Simulation summary

Within non-SCC DFTB (tight binding), SiC (P3m1) (-1.5% uniaxial strain along [11-20]) (remark: without LO-TO splitting) is found to have a highest zone-center phonon frequency of 829 cm⁻¹. Experimentally, unstrained SiC (3-layer polytype, F-43m) has a highest zone-centre phonon of 795 cm⁻¹ (Raman).
tetragonal InAgGeSe4 (I-4) (+0.5% [001] uniaxial strain) was studied in GGA-PBEsol (remark: without LO-TO splitting), where its highest zone-center phonon frequency equals 270 cm⁻¹.
hexagonal FeGe (P6/mmm) was studied in MACE-MPA-0 (machine-learned potential) (remark: without LO-TO splitting), where its highest zone-center phonon frequency equals 324 cm⁻¹. As measured, FeGe (cubic B20, P213) has a highest zone-centre phonon of 290 cm⁻¹ (single crystal, far-infrared reflectivity).
Within GGA-PBEsol, triclinic In2MgSeS3 (P1) (uniaxial ε_[100] = +3.6%, ε⊥ = 0) (remark: without LO-TO splitting) is found to have a highest zone-center phonon frequency of 328 cm⁻¹.
Within PET-OMAD-S (machine-learned potential), RuB (P-6m2) (+3.6% biaxial strain in the (11-20) plane, other dimensions held) (remark: without LO-TO splitting) is found to have a highest zone-center phonon frequency of 503 cm⁻¹.
Within r²SCAN, rhombohedral Sc3N2 (R-3m) (remark: without LO-TO splitting) is found to have a highest zone-center phonon frequency of 532 cm⁻¹.
rhombohedral Pb3CdS3Se (R3m) (cell parameters taken from MgPb3S3Se) was studied in GGA-PBEsol (remark: without LO-TO splitting), where its highest zone-center phonon frequency equals 242 cm⁻¹.
BaLa2Se3 (P-3m1) (+1.2% shear strain between [11-20] and [0001]) was studied in GGA-PBEsol (remark: without LO-TO splitting), where its highest zone-center phonon frequency equals 186 cm⁻¹.
InGeTe2 (R-3m) (-1.5% biaxial strain in the (0001) plane) was studied in GGA-PBEsol (remark: without LO-TO splitting), where its highest zone-center phonon frequency equals 150 cm⁻¹.
Within GGA-PBEsol, monoclinic CdAg2SiSe3Te (Cm) ((100) plane strained biaxially by +3%) (remark: without LO-TO splitting) is found to have a highest zone-center phonon frequency of 372 cm⁻¹.
cubic Ag3AsSe4 (P-43m) was studied in PET-OMAD-S (machine-learned potential) (remark: without LO-TO splitting), where its highest zone-center phonon frequency equals 228 cm⁻¹.
tetragonal CaBa2SbBr2Cl (P4/mmm) was studied in GGA-PBEsol (remark: without LO-TO splitting), where its highest zone-center phonon frequency equals 157 cm⁻¹.
Within PET-OMat-S (machine-learned potential), cubic InFe2Mn (Fm-3m) (remark: not the ground state; without LO-TO splitting) is found to have a highest zone-center phonon frequency of 277 cm⁻¹.
Within r²SCAN, rhombohedral InCsS2 (R-3m) (remark: without LO-TO splitting) is found to have a highest zone-center phonon frequency of 285 cm⁻¹.
L12 Ni3Ge (-4.5% biaxial strain in (111), no Poisson relaxation) was studied in r²SCAN (remark: without LO-TO splitting), where its highest zone-center phonon frequency equals 376 cm⁻¹.
trigonal TiWSi2C4 (P3m1) was studied in GGA-PBEsol (remark: without LO-TO splitting), where its highest zone-center phonon frequency equals 843 cm⁻¹.
Within r2SCAN+D3(BJ), monoclinic Sn3VSe8 (P2/m) (remark: without LO-TO splitting) is found to have a highest zone-center phonon frequency of 260 cm⁻¹.
Within r²SCAN, orthorhombic AgPtSr6 (Amm2) (remark: without LO-TO splitting) is found to have a highest zone-center phonon frequency of 124 cm⁻¹.
monoclinic Sn2Mg2P3As (C2) ((001) plane strained biaxially by +0.75%) was studied in r²SCAN (remark: without LO-TO splitting), where its highest zone-center phonon frequency equals 353 cm⁻¹.
AgTl2TaO4 (Cm) was studied in r²SCAN (remark: without LO-TO splitting), where its highest zone-center phonon frequency equals 829 cm⁻¹.
tetragonal Cd4SeSPo2 (I-4) was studied in PET-MAD-S 1.6+D3(BJ) (machine-learned potential) (remark: without LO-TO splitting), where its highest zone-center phonon frequency equals 252 cm⁻¹.
Cd3Zn3SeTe5 (P3m1) (at 1 GPa) was studied in HSE (remark: without LO-TO splitting), where its highest zone-center phonon frequency equals 223 cm⁻¹.
Within GGA-PBEsol, YZrSnC (P-6m2) (remark: without LO-TO splitting) is found to have a highest zone-center phonon frequency of 500 cm⁻¹.
Within GGA-PBEsol, monoclinic Ni2W3 (C2/m) (remark: without LO-TO splitting) is found to have a highest zone-center phonon frequency of 272 cm⁻¹.